C6H9NO4S (P21/c): calculated and measured properties

Volume: calculated: r²SCAN+D3(BJ)-ATM 9.54 Å³/atom; rVV10 9.642 Å³/atom; HSE06+D3 9.499 Å³/atom; r²SCAN+D3(BJ) 9.481 Å³/atom | measured: 9.61 Å³/atom (163 K, diffraction); 9.81 Å³/atom (223 K, diffraction)